Simulation summary

Compound & Space group & Case & measured & Theory & Remark & Result \\
\hline
Cu2Al3 & P-3m1, no. 164 & under biaxial strain of +0.8% in the (10-10) plane & unstrained Cu2Al3 (P-3m1): a = 4.106, c = 5.094 Å (powder) & r2SCAN & - & lattice constant c 5.030 Å; density 4.710 g/cm³; mean distance to the nearest neighbour 2.471 Å; shortest distance from Cu to its first shell of neighbours 2.464 Å; longest distance from Cu to its first shell of neighbours 2.884 Å; strain normal to the (10-10) plane -0.542 % \\
Ti2TaVN2 & P4mm, no. 99 & under biaxial strain of -1% in the (100) plane & - & r2SCAN & - & lattice constant c 7.399 Å; density 8.335 g/cm³; mean distance to the nearest neighbour 2.000 Å; shortest distance from Ta to its first shell of neighbours 2.079 Å; longest distance from Ta to its first shell of neighbours 2.079 Å; strain normal to the (100) plane 0.925 % \\
SrCrO2 & P4/mmm & +1% biaxial strain in the (100) plane & - & HSE06 & - & lattice constant c 3.467 Å; density 5.126 g/cm³; mean distance to the nearest neighbour 2.158 Å; shortest distance from Cr to its first shell of neighbours 1.988 Å; longest distance from Cr to its first shell of neighbours 2.017 Å; strain normal to the (100) plane -0.415 % \\
Na4BaAs2 & R-3m, no. 166 & under biaxial strain of +2% in the (10-10) plane & - & HSE06 & - & lattice constant c 26.72 Å; density 3.233 g/cm³; mean distance to the nearest neighbour 3.030 Å; shortest distance from Ba to its first shell of neighbours 3.538 Å; longest distance from Ba to its first shell of neighbours 3.713 Å; strain normal to the (10-10) plane -1.010 % \\
nitrogen & P63/mmc, no. 194 & - & a = 4.03, c = 6.59 Å (hexagonal, 39 K) & HSE06+D3 & doubtful: two programs disagree under rev-vdW-DF2 & lattice constant c 7.426 Å \\
Cd2InSbO6 & R3, no. 146 & - & - & r2SCAN & doubtful: two programs disagree under PBEsol & lattice constant c 14.11 Å \\
Ag2Co2TeO6 & C2/m, no. 12 & - & - & r2SCAN & doubtful & lattice constant c 6.320 Å \\
In2Au2Sn3 & I4/mmm, no. 139 & +1.5% [010] uniaxial strain & - & PBEsol & - & lattice constant c 29.27 Å; density 10.10 g/cm³; mean distance to the nearest neighbour 3.060 Å; shortest distance from In to its first shell of neighbours 2.952 Å; longest distance from In to its first shell of neighbours 3.717 Å \\
CdGe3Zn2O6 & Cmm2, no. 35 & - & - & r2SCAN+rVV10 & doubtful: two programs disagree under rev-vdW-DF2 & lattice constant c 4.132 Å \\
Nb5Ge3 & I4/mcm, no. 140 & under biaxial strain of +0.5% in the (100) plane & unstrained Nb5Ge3 (W5Si3 type, I4/mcm): density = 8.55 g/cm³ (X-ray density); unstrained Nb5Ge3 (α, Mo5Si3 type, I4/mcm): a = 10.148, c = 5.152 Å & r2SCAN & - & lattice constant c 12.09 Å; density 8.372 g/cm³; mean distance to the nearest neighbour 2.634 Å; shortest distance from Ge to its first shell of neighbours 2.543 Å; longest distance from Ge to its first shell of neighbours 3.022 Å; strain normal to the (100) plane -0.301 % \\
AlB2-type TaB2 & P6/mmm & +3% biaxial strain in the (10-10) plane & unstrained TaB2 (P6/mmm): density = 12.38 g/cm³; unstrained TaB2 (hexagonal, P6/mmm): a = 3.1, c = 3.3 Å & r2SCAN & - & lattice constant c 3.407 Å; density 11.76 g/cm³; mean distance to the nearest neighbour 1.985 Å; shortest distance from Ta to its first shell of neighbours 2.448 Å; longest distance from Ta to its first shell of neighbours 2.492 Å; strain normal to the (10-10) plane -1.654 % \\
Ga2S2Te & I41md, no. 109 & +1% [100] uniaxial strain & - & HSE06 & - & lattice constant c 10.24 Å; density 4.173 g/cm³ \\
rhombohedral graphite (C) & R-3m & -0.75% uniaxial strain along [11-20] & unstrained C (lonsdaleite, P63/mmc): density = 3.51 g/cm³; unstrained C (rhombohedral graphite, R-3m): a = 2.461, c = 10.062 Å & r2SCAN+rVV10 & - & lattice constant c 10.02 Å; density 2.298 g/cm³; mean distance to the nearest neighbour 1.412 Å; shortest distance from C to its first shell of neighbours 1.412 Å; longest distance from C to its first shell of neighbours 1.419 Å; mean transverse strain 0.031 % \\
YSc2InN & P4/mmm & +3% biaxial strain in the (100) plane & - & r2SCAN & - & lattice constant c 4.891 Å; density 5.064 g/cm³; mean distance to the nearest neighbour 2.484 Å; shortest distance from In to its first shell of neighbours 3.213 Å; longest distance from In to its first shell of neighbours 3.373 Å; strain normal to the (100) plane -1.601 % \\
SrAl2 & P6/mmm, no. 191 & - & - & PBEsol & doubtful & lattice constant c 4.147 Å \\
C5H12Se4 & I-4, no. 82 & - & - & r2SCAN+rVV10 & doubtful & lattice constant c 8.278 Å \\
BaRhIrSn2 & I-4m2, no. 119 & under biaxial strain of +1.2% in the (100) plane & - & r2SCAN & - & lattice constant c 12.17 Å; density 9.058 g/cm³; mean distance to the nearest neighbour 2.808 Å; shortest distance from Ir to its first shell of neighbours 2.610 Å; longest distance from Ir to its first shell of neighbours 2.626 Å; strain normal to the (100) plane -0.911 % \\
CdPb4S5 & I4/mmm & +1% uniaxial strain along [100] & - & HSE06 & - & lattice constant c 29.33 Å; density 7.081 g/cm³; mean distance to the nearest neighbour 2.721 Å; shortest distance from S to its first shell of neighbours 2.594 Å; longest distance from S to its first shell of neighbours 3.296 Å; mean transverse strain -0.281 % \\
Ba2LaTaO6 & R-3, no. 148 & +1.5% [1-100] uniaxial strain & - & HSE06 & - & lattice constant c 14.83 Å; density 7.106 g/cm³; mean distance to the nearest neighbour 2.184 Å; shortest distance from O to its first shell of neighbours 1.999 Å; longest distance from O to its first shell of neighbours 2.004 Å; mean transverse strain -0.587 % \\
CFN & Imm2 & at 2 GPa & - & r2SCAN+D3(BJ) & - & lattice constant c 5.171 Å; density 1.842 g/cm³; mean distance to the nearest neighbour 1.185 Å; shortest distance from N to its first shell of neighbours 1.154 Å; longest distance from N to its first shell of neighbours 1.154 Å; change in volume -15.19 % \\
FeNiF6 & R-3, no. 148 & - & - & r2SCAN & doubtful & lattice constant c 13.14 Å \\
PdHF6 & C2/m, no. 12 & - & - & r2SCAN+D3(BJ) & - & lattice constant c 5.129 Å; density 3.991 g/cm³; mean distance to the nearest neighbour 1.596 Å; β of the conventional cell 117.6 ° \\
PtLi & Pmmn, no. 59 & - & - & PBEsol & doubtful & lattice constant c 5.080 Å \\
Sc2Hf2CoIrCu2 & P-4m2, no. 115 & under biaxial strain of +3% in the (100) plane & - & r2SCAN & - & lattice constant c 6.606 Å; density 10.13 g/cm³; mean distance to the nearest neighbour 2.735 Å; shortest distance from Hf to its first shell of neighbours 2.710 Å; longest distance from Hf to its first shell of neighbours 3.405 Å; strain normal to the (100) plane -2.873 % \\
Ta2WMoSe8 & P-6m2, no. 187 & -1.6% [11-20] uniaxial strain & - & r2SCAN+D3(BJ) & - & lattice constant c 25.96 Å; density 8.344 g/cm³; mean distance to the nearest neighbour 2.551 Å; shortest distance from Ta to its first shell of neighbours 2.568 Å; longest distance from Ta to its first shell of neighbours 2.582 Å; mean transverse strain 0.307 % \\
Y2CuZn4Ga3 & P-4m2, no. 115 & under biaxial strain of +2% in the (100) plane & - & r2SCAN & - & lattice constant c 10.71 Å; density 6.570 g/cm³; mean distance to the nearest neighbour 2.602 Å; shortest distance from Y to its first shell of neighbours 3.133 Å; longest distance from Y to its first shell of neighbours 3.438 Å; strain normal to the (100) plane -1.515 % \\
MgAl2PbO6 & P-3m1, no. 164 & - & - & r2SCAN+D3(BJ) & doubtful: two programs disagree under rev-vdW-DF2 & lattice constant c 13.20 Å \\
CdZnSSe & P63mc, no. 186 & under biaxial strain of -2% in the (10-10) plane & - & HSE06 & - & lattice constant c 13.12 Å; density 5.043 g/cm³; mean distance to the nearest neighbour 2.407 Å; shortest distance from Cd to its first shell of neighbours 2.515 Å; longest distance from Cd to its first shell of neighbours 2.627 Å; strain normal to the (10-10) plane 1.946 % \\
Sc2FeCo3 & R-3m & +0.8% biaxial strain in the (0001) plane & - & PBEsol & doubtful & lattice constant c 11.37 Å \\
CdHg3Zn4Se8 & P3m1, no. 156 & under biaxial strain of -0.8% in the (10-10) plane & - & r2SCAN & - & lattice constant c 27.36 Å; density 6.486 g/cm³; mean distance to the nearest neighbour 2.515 Å; shortest distance from Hg to its first shell of neighbours 2.622 Å; longest distance from Hg to its first shell of neighbours 2.637 Å; strain normal to the (10-10) plane 0.835 % \\
CaReF6 & R-3 & -2.4% uniaxial strain along [0001] & - & PBEsol & - & lattice constant c 14.25 Å; mean distance to the nearest neighbour 1.988 Å; shortest distance from F to its first shell of neighbours 1.952 Å; longest distance from F to its first shell of neighbours 1.952 Å \\
Co2AuSn & P4/mmm, no. 123 & under biaxial strain of +2% in the (100) plane & - & PBEsol & - & lattice constant c 3.591 Å; density 12.56 g/cm³; mean distance to the nearest neighbour 2.658 Å; shortest distance from Au to its first shell of neighbours 2.658 Å; longest distance from Au to its first shell of neighbours 2.826 Å; strain normal to the (100) plane -1.824 % \\